DFT results

When Bi4Sb2Te5Se [No. 156] is calculated with PBE+D3(BJ), the lattice parameter a is 4.341 Å and the c-axis length is 23.45 Å.
When Zr at the Ti position in Na2TiMoO6 [No. 146] (1 in 4) is calculated with GGA-PBEsol, the lattice parameter a is 5.419 Å, the c-axis length is 13.47 Å, the average distance from the dopant site to its 3 nearest neighbors is 2.026 Å and the ΔV_atom/V_atom is 2.043 %.
When w-BN [P63mc] is calculated with GGA-PBE, the computed minimum direct energy gap is 8.310 eV. In experiments on BN (hexagonal (layered), P63/mmc), the smallest direct gap is 6.42 eV (film, 300 K, photocurrent excitation spectroscopy).
When a 2D sheet of HfPtS4 [No. 10] (2 layers) is calculated with optB88-vdW (remark: doubtful: the cells may differ in a second way, such as a distortion that only some of them made, so their differences needn't come from the stated change), the cleavage energy is 0.33 J m-2.